Computed values

When Cu2InAlTe4 in I-4 is calculated with BLYP+D3, the cell volume per atom is 29.4 Å³/atom.
When ST12 Ge is calculated with GFN1-xTB (tight binding), the cell volume per atom is 22.4 Å³/atom. When Ge (P43212) is measured, the volume is 20.45 Å³/atom (diffraction).
When rocksalt CNb is calculated with DFT (PBE), the cell volume per atom is 11.2 Å³/atom. In the lab, it shows a volume of 11.16 Å³/atom (diffraction).
We ran PET-OMAD-S (machine-learned potential) on Co2IrSi4Ti in Pm, #6 (under an applied pressure of 16 GPa) and found that its cell volume per atom is 11.4 Å³/atom.
We ran Stillinger-Weber (force field) on ordered Cd0.75Zn0.25S0.5Se0.5 in R3m, #160 (-3% equibiaxial strain in (11-20)) and found that its cell volume per atom is 23.8 Å³/atom.
When In2Se4Zn in I-4, #82 is calculated with DFT (PBE), the cell volume per atom is 28.4 Å³/atom. Measurements on it find a volume of 26.60 Å³/atom (diffraction).
We ran PET-OMAD-S (machine-learned potential) on Ag3Al3N2F6 in P-4m2 (at 8 GPa) and found that its cell volume per atom is 10.8 Å³/atom.
When MnFePd6 in P4/mmm is calculated with DFT (PBEsol), the cell volume per atom is 14.2 Å³/atom.
When B2C6Rb in Amm2, #38 is calculated with DFT (PBE), the cell volume per atom is 14.9 Å³/atom.
We ran r2SCAN meta-GGA on 4H-CSi in P6_3mc, #186 (+2% [0001] uniaxial strain) and found that its cell volume per atom is 10.5 Å³/atom. Measurements on unstrained CSi (R3m) find a volume of 10.36 Å³/atom (diffraction).
We ran r2SCAN meta-GGA on α-Sn in Fd-3m, #227 and found that its cell volume per atom is 35.2 Å³/atom. As measured, it has a volume of 34.19 Å³/atom (diffraction).
When ordered Mg0.25Cd0.25Zn0.5S in P3m1, #156 (P3m1 ordering, 10% unlike pairs) is calculated with DFT (PBEsol), the cell volume per atom is 21.4 Å³/atom.
When MnS2 in Pa-3 is calculated with DFT (PBEsol), the cell volume per atom is 13.4 Å³/atom.
When ordered W0.5Mo0.5O3 in Amm2, #38 is calculated with DFT (PBEsol), the cell volume per atom is 14.0 Å³/atom.
When Nb3TaC4 in R-3m is calculated with PET-OMat-S (machine-learned potential), the cell volume per atom is 11.4 Å³/atom.
We ran PET-OMat-S (machine-learned potential) on C6Ta5V in P-3m1, #164 (+1.5% [11-20] uniaxial strain) and found that its cell volume per atom is 11.0 Å³/atom.